| compound | space group | case | observed | theory | result |
|---|---|---|---|---|---|
| barium gallium oxide (Ba12Ga3O4) | Im-3 | - | - | r2SCAN+rVV10 | volume 33 Å³ per atom |
| β-GaSe | - | - | volume = 24.24 Å³/atom (diffraction) | vdW-DF-cx | volume 24 Å³ per atom |
| CaTe2O5 | Pbcn | - | - | r2SCAN meta-GGA | density 4.46 g/cm³; energy above competing phases 28 meV/atom; cohesive energy 4.33 eV/atom |
| HgB4Se4 | P-3m1 | - | - | r2SCAN meta-GGA | volume 18 Å³ per atom |
| LiInF4 | Pbcn | - | - | r2SCAN meta-GGA | mean surface energy of the equilibrium shape 0.62 J/m²; share of the equilibrium shape on its main form of face 29 %; flatness of the equilibrium shape 1.31; elongation of the equilibrium shape 1.16; sphericity of the equilibrium shape 0.91; formation energy of a 5 nm particle -2.891 eV per atom |
| Hf24Si7PoO64 | P-42m | - | - | r2SCAN meta-GGA | formation energy -3.5 eV per atom |
| ZnCN2 | P42/mmc | ISPIN = 1 | - | r2SCAN meta-GGA | formation energy -0.1 eV per atom |
| magnesium zinc tin oxide (MgZnSnO4) | Imma | - | - | r2SCAN meta-GGA | theoretical band gap 2.8 eV |
| Li2Ti2As2O | I4/mmm | - | - | r2SCAN meta-GGA | theoretical least direct gap 0.27 eV |
| zinc beryllium sulfide (ZnBeS2) | I-42d | - | - | HSE06 hybrid DFT | theoretical least direct gap 4.15 eV |
| Bi2BeS4 | P21/c | (11-1) surface | - | r2SCAN meta-GGA | surface energy 0.3 J/m² |
| SrCu2GeSe2S2 | P3121 | - | - | HSE06 hybrid DFT | theoretical band gap 2.0 eV |
| ZnAl4SiAs6(106) | I-42d | - | - | r2SCAN meta-GGA | surface energy 0.8 J/m² |
| La2Zr2O7 pyrochlore | - | - | shear modulus = 94.2 GPa (pyrochlore, ceramic, 298 K, fully dense value, ultrasonic pulse-echo), Young's modulus = 204.6 GPa (polycrystal, 98.75% dense, ultrasonic reflection) | r2SCAN meta-GGA | shear modulus 89 GPa; Young's modulus 228 GPa |
| LiSrAl2N3 | P63/mmc | - | - | r2SCAN meta-GGA | density 3.84 g/cm³; energy above competing phases 246 meV/atom; cohesive energy 4.60 eV/atom |
| Y2ThNi9 intermetallic | R-3m | - | - | r2SCAN meta-GGA | formation energy -0.4 eV per atom |